Computed values

PBE+D3 predicts that the (11-20) surface of Ga2PSb (P3m1) (4.1 Å film) has a theoretical band gap of 1.55 eV.
DFT-PBE gives arsenic incorporated on the sulfur sublattice (As_S) in a sheet of TiSSe (1 in 12) (remark: doubtful: it includes the strain energy of another functional's geometry) a ΔE_sub of 2.09 eV.
HSEsol gives the (100) surface of HfTiO4 (I-4m2) (7.8 Å film) a theoretical band gap of 4.57 eV. Measurements on HfTiO4 (orthorhombic, Pbcn) find an optical gap of 3.42 eV (film, annealed, indirect allowed transition, XPS Hf:Ti 0.38:0.62, optical absorption).
optB88-vdW predicts that AuGa (Pnma, orthorhombic) has a mean density of states in a window of roughly ±0.2 eV centred on E_F of 0.286 states/eV per atom.
DFT-PBEsol gives the (110) surface of BN (F-43m) (5.1 Å film) an ionisation energy of 6.48 eV.
DFT-PBEsol predicts that the NbP(11-20) surface (P-6m2, hexagonal) (6.6 Å film) has a theoretical band gap of 0.00 eV. Experimentally, bulk NbP (I41md) has a band gap of 0 eV (a metal, no gap).
MACE-MPA-0+D3(BJ) (machine-learned potential) predicts that LaLuY2O6 (Cm, monoclinic) (remark: doubtful: the cell and its end members may not have kept one structure) has a mixing enthalpy with respect to C2/m LaYO3 and C2/m LuYO3 of 14.85 meV/atom.
DFT (LDA) gives La3LuO6 (Cm, monoclinic) a theoretical max. energy gap near E_F of 3.781 eV and a theoretical E_LUMO − E_HOMO of 3.781 eV.
HSE06@PBE gives 3C-SiC a theoretical band gap of 2.30 eV. When it is measured, the band gap is 2.3 eV (β, sphalerite, 298 K).
PET-OMat-S (machine-learned potential) predicts that lead incorporated on the indium sublattice (Pb_In) (next to 4 Sb) in In4BAs2Sb3 (Cm, monoclinic) (1 in 12) has a ΔE_sub of 0.61 eV.
SevenNet-0 (machine-learned potential) predicts that hafnium incorporated on the tungsten sublattice (Hf_W) in WGe2 (Immm, orthorhombic) (under +0.8% of biaxial strain in the (100) plane, 1 in 9) has a ΔE_sub of -1.03 eV.
PBE+rVV10L gives In4Al3GaS4Se4 (Pm, monoclinic) (remark: doubtful: it includes the strain energy of another functional's geometry) a ΔE_f of -0.60 eV/atom.
DFT-PBE gives Sb substituting for S in a sheet of HfS2 (4.17% Sb) a thickness d from the bottommost to the topmost atom of 3.491 Å, an average bond length at the dopant site (3 nearest neighbors) of 2.989 Å and a relative variation of the area per atom of 0.007 %.
DFT-r2SCAN gives the cubic AlAs(110) surface (14.1 Å film) an EA of 4.39 eV. As measured, AlAs (zincblende, F-43m) has an electron affinity of 3.5 eV (298 K).
DFT-PBE predicts that Co4HfZrSi3Ge (Amm2, orthorhombic) has a mean density of states in a window of roughly ±0.4 eV centred on E_F of 0.637 states/eV per atom and a mixing enthalpy with respect to Cmmm Co4HfZrSi4 and Cmmm Co4HfZrGe4 of 1.955 meV/atom.
DFT (LDA) gives a 2D sheet of YMoSe3 (P3m1, trigonal) (1 layer) (remark: doubtful) an E_vac − E_F of 4.42 eV.